Computed values

With rev-vdW-DF2, we obtain for a 3-layer stack of MoS2 in AbA BcB CbC stacking (sites lettered from the bottom, anions in capitals) (remark: not checked against measurements) a lattice parameter fixed to that of the isolated monolayer of 3.163 Å, a layer-layer binding energy per vdW interface of 22.68 meV/Å², an electrostatic potential step Δφ across the slab (vacuum above minus below) of -63.0 mV and an out-of-plane dipole moment per unit area P_2D (positive upward) of -0.558 pC/m.
Calculations on the reaction AsH2* + H* → AsH* + H2(g) (elimination from an adsorbed fragment; the group's H leaves with the other site's H) at two bonded surface atoms (Si-AsH2 and Si-H) on otherwise H-covered Si(110) (1.25 nm² cell) with r²SCAN+rVV10 (remark: the path's product lies well above the lowest) yield a zero-point correction to the reaction energy (to the separated products) of -0.18 eV.
With r2SCAN, we obtain for HfO2:Ti (Pca2₁, Ti on 6.25% of cation sites) (stress-free, one quasi-random Hf30Ti2O64 cell) a one third of the trace of the static dielectric tensor at fixed strain of 24.1, a static dielectric constant along the long a axis at fixed strain of 20.9, an ε22(0), electronic plus ionic, at fixed strain of 26.4 and a static dielectric constant along the polar c axis at fixed strain of 24.9.
Calculations on Gd on the Si site in zincblende SiC with r2SCAN yield a Bader charge of the Gd atom in charge state 0 of 1.66 e and a Bader charge of the Gd atom in charge state -1 of 1.63 e.
Calculations on orthorhombic (oIII, Pca2_1) Hf0.5Zr0.5O2 with 3.12% of its oxygen sites left vacant without charge compensation (stress-free, one quasi-random Hf16Zr16O62 cell, single domain, axis 1 the long one and 3 along the polarization as counted from fluorite) with r2SCAN (remark: not checked against measurements) yield a stiffness tensor element c11 of 370 GPa, a stiffness tensor element c22 of 386 GPa, a stiffness tensor element c33 of 360 GPa, a stiffness tensor element c23 of 123 GPa, a stiffness tensor element c13 of 108 GPa and a stiffness tensor element c12 of 146 GPa.
Calculations on O on the P site in zincblende AlP (charge +1, O relaxed off the site, no free-carrier scattering, 1e20 defects/cm³) with PBEsol (partly with r²SCAN force constants) + T-matrix and Boltzmann transport (remark: the same calculation in r2SCAN missed its lab check on dopants that give free carriers; the defect's scattering is probably a little low) yield a κ_lat at 300 K with the defect modeled as a pure force-constant perturbation of 40.8 W/(m K).
Calculations on In on Mg's site in MgO in Fm-3m (charge +1, no free-carrier scattering) with PBEsol (partly with r²SCAN force constants) + T-matrix and Boltzmann transport (remark: the same calculation in r2SCAN missed its lab check on dopants that give free carriers; the defect's scattering is probably a little low) yield a defect density required to reduce the lattice thermal conductivity by 10% at 300 K of 2.5e+19 per cm³ and a defect density required to reduce the lattice thermal conductivity by 50% at 300 K of 4.2e+20 per cm³.
With r²SCAN+rVV10, we obtain for the reaction 2 As (top layer) → As2(g) + a dimer vacancy (desorption of a group V dimer) at the two atoms of one dimer (bare As and bare As) on adsorbate-free c(4×4)β AlAs(001) (the dimer is the middle one of its block, 1.28 nm² cell) (remark: not checked against measurements; for the first to leave a perfect terrace) a reaction energy ΔEr to the isolated products of 4.51 eV.
With r²SCAN-D4/SMD//B3LYP-D4 with no outer waters, we obtain for the aqueous conversion of [Al(HO2)3(H2O)3] (octahedral, singlet, ligand bound by 3 O, protonated at O ×3) to [Al(HO2)2(H2O2)(OH)(H2O)2] (octahedral, singlet, ligand bound by 2 O and 1 OH, protonated at O ×3 and coordinated O) (balanced by liquid water; ligand, in any protonation state: peroxide) (remark: not checked against measurements) a ΔG°(25 °C) of 0.0 kJ/mol.
With LAK on r²SCAN geometries, we obtain for a Ga atom (bonded to 4 O; 3.54 Å from the defect) at an O vacancy (charge 0; the missing O was bonded to 1 In, 1 Ga and 2 Zn; nearest metals Ga at 1.6 Å, Zn at 1.9 Å, Zn at 2.5 Å, In at 2.5 Å and Ga at 3.5 Å) in amorphous InGaZnO4 (cooled at 3 K/ps) (remark: such values missed their lab check; a learned potential made the glass) a nuclear quadrupole coupling constant C_Q of ⁷¹Ga of 11.9 MHz.
Calculations on LiAg2Al in Fm-3m with r2SCAN yield a lattice constant a of 6.286 Å. When it is measured, a = 6.316 Å (diffraction).
Calculations on niobium cluster (n = 5) on a monolayer WSe2 support (unreacted with the surface) with rev-vdW-DF2 (remark: the same calculation in r2SCAN+rVV10 missed its lab check) yield an energy of the heaped or upright form less the flat-lying form of -1.56 eV.
Calculations on an unsupported (100) nanosheet comprising 6 cationic layers of orthorhombic Pca21-Hf0.5Zr0.5O2 (polar axis c, Hf and Zr in alternate planes, with 1 NH3 taken up on each face per 26 Å² cell) with LDA on r²SCAN+rVV10 geometries (remark: not checked against measurements) yield a specific surface energy (mean of both faces, relative to the crystal and free NH3 at 0 K) of 0.70 J m⁻², a relative energy (references: bulk monoclinic P21/c and free NH3, 0 K) of 227.9 meV per cation, a ΔE_bulk of the parent phase relative to the m-phase (P21/c) of 43.3 meV per cation and an energy of adsorption on the initially bare film, per NH3 (negative when energetically favoured) of -1.793 eV.
With PBEsol, we obtain for a Br substitutional in C in Fd-3m (charge +1) (remark: from a small supercell, whose images affect the defect strongly; the force constants are rough) a Br–C stretching force constant for the 3 nearest C neighbors of 11.2 eV/Å² and a spring constant along the line from bromine to the 4th closest carbon atom of 6.0 eV/Å².
Calculations on Si-Ge hydrolysis aided by H2NCH2CH2NH2 (aqueous, SiGe modeled as the cluster SiH2(GeH3)-GeH3) (3 further explicit waters, etchant at 1 mol/L, associative path) with LC-ωPBE-D3(BJ)/SMD//B3LYP-D4 (remark: this method missed its lab check) yield a Gibbs energy change ΔG for forming the prereaction complex from the separated reactants at 25 °C of 19.9 kJ/mol, a Gibbs energy of activation Δ‡G for TS1 measured from the isolated reactants (formation of the Si-O bond, 25 °C) of 68.0 kJ/mol, a free energy of intermediate 1 (adduct) at 25 °C with respect to the separated reactants of 55.8 kJ/mol, a Gibbs free energy change at 25 °C from the separated reactants to the second intermediate, with the bond broken and a new group bonded to the central atom of 50.7 kJ/mol, a relative Gibbs energy of the third transition state (hydrogen transfer, 25 °C, separated reactants = 0) of 55.1 kJ/mol and a relative free energy of the product complex (PC) at 25 °C, with the sum of the isolated reactants set to zero of -29.8 kJ/mol.
Calculations on reacted HCOOH (turned into C2H5O2 (with CH3 from the slab, on Si)) on amorphous SiO2 surface with Si-CH3 species at an areal density of 4.1 nm⁻² (coverage 0.69 per nm²) with r²SCAN on r²SCAN+rVV10 geometries (remark: one small patch, and a learned potential made the glass; other products may be lower) yield an E_vac(with adsorbate) − E_vac(without adsorbate) of -0.12 eV.
Calculations on wurtzite Al0.75Sc0.25N with Zr on 6.25% of the cation sites and compensating vacancies on 2.08% of the cation sites ((0001) film at +2% biaxial strain, one quasi-random Al32Sc12Zr3N48 cell) with PBEsol (remark: the same calculation in HSE06 missed its lab check) yield a calculated VBM–CBM gap (counting any defect levels) of 2.34 eV.
Calculations on gaseous AlBr3(AsH3) with PBE0-D3(BJ) yield a r(Al-Br) between the central atom and the ligand of 2.263 Å, a r(Al-As) between the central atom and the ligand of 2.572 Å, an intrinsic atomic orbital charge on the central Al of 0.67 e and a q(Al) of the central atom from Bader analysis of 2.32 e.
With PBE0-D3(BJ)/SMD//B3LYP-D4, we obtain for water attack facilitated by NH3(aq) on the SiN_x model cluster Si(NHSiH3)2F-NHSiH3 with rupture of the Si–N bond (3 further explicit waters, etchant at 1 mol/L, associative path) (remark: this method missed its lab check) a Gibbs energy change ΔG for forming the prereaction complex from the separated reactants at 25 °C of 26.1 kJ/mol, a relative Gibbs energy of TS1 (Si-O bond forming and H transfer, 25 °C, separated reactants taken as zero) of 52.8 kJ/mol, a free energy of intermediate 1 (adduct) at 25 °C with respect to the separated reactants of 20.3 kJ/mol, a ΔG of TS2 vs. separated reactants (H transfer, 25 °C) of 34.3 kJ/mol, a free energy of intermediate 2 (an adduct) with respect to the isolated reactants at 25 °C of 19.1 kJ/mol and a Gibbs free energy change from the isolated reactants to transition state 3 (silicon–nitrogen bond scission) at 25 °C of 19.7 kJ/mol.
With RPBE//rev-vdW-DF2, we obtain for CH3CH2OH adsorbed on Cu(111) (remark: the same calculation in rev-vdW-DF2 missed its lab check) a chemisorption or physisorption energy (negative if bound) of 0.17 eV and a formation energy E_f with respect to gaseous CH4, H2O and H2 of 2.10 eV.
With B3LYP-D4/C-PCM, we obtain for the intermediate in the aqueous cleavage of the Si-Si bond of Si(SiH3)2F-SiH3 (a cluster model of silicon) by water (3 further explicit waters, in pure water, associative path; at this point: adduct) a r(Si–Si_leaving) of 2.352 Å, a length of the new Si-O bond of 1.894 Å and a ∠(new bond, bond to LG) of 91 °.
Calculations on a vacant Hf site in monoclinic HfO2 (net spin 1 μB at charge -3 and 0 μB at charge -4) with HISS (remark: one charge is never the lowest (negative U); such values missed their lab check) yield a vertical emission energy for radiative electron capture at charge state -3 of 2.31 eV and a vertical defect-to-conduction-band transition energy, initial charge -4 of 5.64 eV.
Calculations on the aqueous reaction of water with SiF3-NHSiH3 (a model cluster for silicon nitride) that breaks the Si–N bond with the help of H2PO4⁻ (3 further explicit waters, etchant at 1 mol/L, associative path) with ωB97M-V/SMD//B3LYP-D4 (remark: this method missed its lab check) yield a Gibbs energy change ΔG for forming the prereaction complex from the separated reactants at 25 °C of 17.5 kJ/mol, a Gibbs activation energy ΔG‡ of TS1 measured from the separate reactants (3 H transfers with formation of the Si-O bond, 25 °C) of 24.4 kJ/mol, a free energy of intermediate 1 (adduct) at 25 °C with respect to the separated reactants of -15.8 kJ/mol, a ΔG of TS2 vs. separated reactants (H transfer, 25 °C) of 14.7 kJ/mol, a free energy of intermediate 2 (an adduct) with respect to the isolated reactants at 25 °C of -20.5 kJ/mol and a free energy of the Si–O bond-forming transition state TS3 relative to the isolated reactants at 25 °C of 0.7 kJ/mol.
With r²SCAN on HSE06 geometries, we obtain for an oxygen divacancy in HfSiO4 in I4_1/amd (charge -3, spin 1/2, about C1 symmetry, nucleus: O with 1 Si at 1.62 Å and 2 Hf at 2.09 to 2.26 Å, 2.26 Å from the atom with the most spin) (remark: in a test radical the isotropic part was over 25% off the all-electron value) an isotropic ¹⁷O hyperfine constant A_iso of -11.9 MHz and an axial component of the ¹⁷O hyperfine tensor, (A∥ − A_iso)/2 of -4.42 MHz.
With r²SCAN-D4//ωB97X-D3(BJ), we obtain for the electron-attachment-induced dissociation of C4F10 gas into the C2F5⁻ anion and neutral C2F5 (parent molecule: decafluorobutane) (remark: not checked against measurements) a thermochemical threshold Eth(0 K) of 1.75 eV.
Calculations on gaseous As(OMe) (name: methoxoarsenic) with ωB97M-V without VV10//ωB97X-D3(BJ) yield an electric dipole moment of 1.23 D.
With PBEsol, we obtain for full-Heusler ScPd2Sn (r2SCAN structure) a ρλ at constant λ of 14.1 ×10⁻¹⁶ Ω m².
With HSE06, we obtain for Ru adsorbed on free-standing single-layer 2H-WS2 (remark: not checked against measurements) a binding energy of the free neutral atom to the sheet (positive if bound) of 1.68 eV.
With RPA@PBEsol//r²SCAN+rVV10, we obtain for the reaction OH(surface) + HCl(g) → Cl(surface) + H2O(g) on hydroxylated α-Al2O3(0001) with 15.3 bridge-bonded OH per nm², in which 5.1 OH per nm² have been substituted by Cl (1.37 nm² cell) (remark: not checked against measurements; a rebuilt layer, which a real surface needn't reach) a mean energy of reaction for building up this coverage from zero of 0.35 eV.
Calculations on the gas-phase dissociation GaH2Et⁺ → GaH2⁺ + C2H5 with ωB97M-V//ωB97X-D3(BJ) (remark: not checked against measurements) yield a dissociation energy (T = 0 K) of 1.22 eV.
With rev-vdW-DF2, we obtain for the reaction Al(N(CH3)2)2(Me-amd)* → Al(N(CH3)2)2* + Me-amd* on Al-terminated RuAl(100) (Me-amd: N,N'-dimethylacetamidinate) (remark: this method missed its lab check; the saddle is mainly another motion than the bond's breaking) a transition-state energy relative to the adsorbed reactant of 0.79 eV and a transition-state level on the energy profile, with the gas-phase reactant as zero of -2.10 eV.
Calculations on Sn on the Ga site in β-Ga2O3 (octahedral Ga site, charge +1, no free-carrier scattering, 1e20 defects/cm³, averaged over directions) with PBEsol (partly with r²SCAN force constants) + T-matrix and Boltzmann transport (remark: the same calculation in r2SCAN missed its lab check on dopants that give free carriers; the defect's scattering is probably a little low) yield a κ_lat at 300 K with the defect modeled as a pure force-constant perturbation of 16.4 W/(m K).